crystal; space group; case; functional; remark; average volume per atom [Å³ per atom]; observed
PtPdSi; F-43m; -; BLYP; -; 16.6; -
MoTi3V2N6; Pmm2; -; DFT (LDA); -; 9.0; -
Ag3Cu3SnSb; Pmm2; -; PET-OMat-S (machine-learned potential); -; 17.3; -
Pb2Si4C3Ge3; P3m1; -; DFT-PBEsol; -; 18.3; -
ferroelectric orthorhombic HfO2; -; biaxial ε_∥ = +3%, (001) plane; SCAN; -; 11.4; unstrained HfO2 (P21/c): volume 11.53 Å³/atom (diffraction)
SnGe; P63mc; -; MACE-MPA-0 (machine-learned potential); -; 28.6; -
cubic CsSnBr3; -; -; DFT (r2SCAN); -; 39.9; -
PbAs2CSe5; P3m1; -; rev-vdW-DF2; -; 21.9; -
CoAgCu; Imm2; -; DFT-PBEsol; -; 12.9; -
zinc blende GaSb; -; -; PET-OMAD-S (machine-learned potential); -; 28.5; -
Zn2SiO4; I-42d; -3% biaxial strain in the (001) plane; DFT-PBE; -; 11.6; unstrained Zn2SiO4 (R-3): volume 12.52 Å³/atom (diffraction)
TaPtTe4; P2/m; -; r2SCAN+rVV10; -; 27.7; -
A-type Lu2O3; P-3m1; +0.8% uniaxial strain parallel to [0001]; DFT-PBE; -; 12.7; unstrained Lu2O3 (I213): volume 13.94 Å³/atom (diffraction)
Ni5Cu3Al4; P3m1; at 5 GPa; EAM (force field); -; 12.4; -
Ba2SrTi3O9; Amm2; -; rigid-ion Morse (force field); doubtful; 12.6; -
WTiMo2Te8; Cm; biaxial ε_∥ = +0.5%, (100) plane; rev-vdW-DF2; -; 25.7; -